crystal & space group & case & method & remark & cell volume per atom [Å3/atom] & measured \\
\hline
Ba2SnGeO6 & P21, no. 4 & - & MACE-MPA-0 (machine-learned potential) & - & 18 & - \\
TeS & P1 & -2% biaxial strain in the (001) plane & PET-OMat-S+D3(BJ) (machine-learned potential) & - & 26 & - \\
Ca6Sn2NF & Fm-3m & - & DFT-LDA & - & 22 & - \\
VMnGa & I4mm & +1.5% uniaxial strain along [001] & PET-OMat-S (machine-learned potential) & - & 13 & - \\
calcium gallium aluminum sulfide CaGaAlS4 & Cmcm, no. 63 & - & HSE & - & 23 & - \\
NaIrF6 & R-3 & +1.5% uniaxial strain along [1-100] & r²SCAN & doubtful: two programs disagree under PBEsol & 15 & - \\
Zr-Pd-Au-Al compound Zr3PdAu5Al3 & Imm2, no. 44 & - & N12 & - & 18 & - \\
mercury lead sulfide HgPbS & Pmn21, no. 31 & - & PET-OMAD-S (machine-learned potential) & - & 28 & - \\
Be-Ta compound Be2Ta & P6/mmm, no. 191 & - & r²SCAN & - & 11 & - \\
InAl3BSb5 & R3m & - & r²SCAN & - & 28 & - \\
copper(I) tetracyanoborate & P-43m, no. 215 & uniaxial [001] strain of -1.5% & r²SCAN+D4 & - & 15 & - \\
InGa3NAs3 & Amm2, no. 38 & - & GGA-PBEsol & - & 21 & - \\
magnesium nickel phosphide MgNiP & P-6m2, no. 187 & - & r²SCAN & - & 15 & - \\
zirconium germanate & Cmmm, no. 65 & - & r²SCAN & - & 11 & ZrGeO4 (I41/a): volume = 10.41 Å³/atom (diffraction) \\
Sc4Se3S & Pm-3m, no. 221 & - & PET-OMAD-S (machine-learned potential) & - & 19 & - \\
Ag-Al compound AgAl7 & P-1, no. 2 & - & GGA-PBEsol & - & 16 & - \\
RhMn & Pm-3m & - & MS2 & - & 14 & volume = 14.10 Å³/atom (diffraction) \\
Zr-V-W compound ZrV4W & F-43m, no. 216 & at 3 gigapascals & DFT-LDA & - & 14 & - \\
RbSrCO3F & P-6m2 & +2% biaxial strain in the (10-10) plane & r²SCAN+D3(BJ)-ATM & - & 17 & unstrained RbSrCO3F (P-6m2): volume = 16.65 Å³/atom (293 K, diffraction) \\
CdIrF6 & R-3 & - & r²SCAN & - & 14 & - \\
SnSi3O8 & C2/m & - & rigid-ion Morse (force field) & - & 9 & - \\
vanadium niobium nitride V3NbN4 & I4/mmm, no. 139 & - & PET-OMAD-S (machine-learned potential) & - & 9 & - \\
CdSnPAs & R3m & - & r²SCAN & - & 27 & - \\
La6AsP2Sb3 & C2/m & - & r²SCAN & - & 32 & - \\